Compound	Symmetry	System	Theory	Remark	Result	measured
ScNi2	Fd-3m	+1% biaxial strain in the (001) plane	WC	-	average DOS within approximately ±0.2 eV of the Fermi level 0.725 states/eV per atom	-
TiTaRu2	P4/mmm, no. 123	-	PBEsol	-	average DOS within approximately ±0.2 eV of the Fermi level 0.778 states/eV per atom; avg. Fermi velocity v_F 3.469 10⁵ m/s; arithmetic mean of the Voigt and Reuss shear moduli 85.48 GPa; Young's modulus (Voigt–Reuss–Hill average) 230.3 GPa; elastic stiffness constant C11 376.1 GPa; elastic stiffness constant C12 154.8 GPa	-
PdNb2S3Se3	Cm, no. 8	ε_[010] = -0.8%, uniaxial	PBE+D3(BJ)	-	average DOS within approximately ±0.2 eV of the Fermi level 0.183 states/eV per atom; strain energy E_s 0.750 meV/atom; stress along the uniaxial loading direction (positive for tension) -1.233 GPa	-
α-MoSi2	-	at 3 GPa	PBEsol	-	average DOS within approximately ±0.2 eV of the Fermi level 0.087 states/eV per atom	-
Nb2Se5	I4/mmm, no. 139	-	vdW-DF-cx	-	average DOS within approximately ±0.2 eV of the Fermi level 0.525 states/eV per atom	-
SbB2N3	Fmm2	on the lattice of AlB2N3	vdW-DF-cx	-	average DOS within approximately ±0.2 eV of the Fermi level 0.276 states/eV per atom	-
LiMg2Tl	Fm-3m	-	r²SCAN	-	average DOS within approximately ±0.2 eV of the Fermi level 0.223 states/eV per atom; avg. Fermi velocity v_F 7.047 10⁵ m/s	-
full-Heusler MnPd2Sb	-	-	PBE	-	average DOS within approximately ±0.2 eV of the Fermi level 0.417 states/eV per atom; avg. Fermi velocity v_F 5.598 10⁵ m/s; spin polarisation of the electronic states near the Fermi level -16.13 %; highest spin moment of any atom 3.884 Bohr magnetons	ordered moment = 4.4 μB (for Mn, magnetic and neutron diffraction study)
rock-salt LaP	Fm-3m, no. 225	-	PBE	doubtful	average DOS within approximately ±0.2 eV of the Fermi level 0.100 states/eV per atom	-
TaWCO	P3m1, no. 156	lattice fixed to that of TaWCN	PBE	-	average DOS within approximately ±0.2 eV of the Fermi level 0.866 states/eV per atom; avg. Fermi velocity v_F 2.147 10⁵ m/s	-
HTaS3	R3m, no. 160	at 2 GPa	AM05	-	average DOS within approximately ±0.2 eV of the Fermi level 0.401 states/eV per atom	-
Ba6ZrSnO2	P4/mmm, no. 123	ε_[001] = +3%, uniaxial	LDA	-	average DOS within approximately ±0.2 eV of the Fermi level 1.170 states/eV per atom; strain energy E_s 3.827 meV/atom; stress along the uniaxial loading direction (positive for tension) 1.404 GPa	-
VMoO5	I4mm, no. 107	-	PBE	-	average DOS within approximately ±0.2 eV of the Fermi level 0.297 states/eV per atom	-
CdI2-type PdTe2	-	(0001) in-plane biaxial strain of -1%	r²SCAN	-	average DOS within approximately ±0.2 eV of the Fermi level 0.473 states/eV per atom	-
Ag6AlSn	Pmm2	-	LDA	-	average DOS within approximately ±0.2 eV of the Fermi level 0.267 states/eV per atom	-
NbTiSiGe	Pmmm	-	r²SCAN	-	average DOS within approximately ±0.2 eV of the Fermi level 0.450 states/eV per atom	-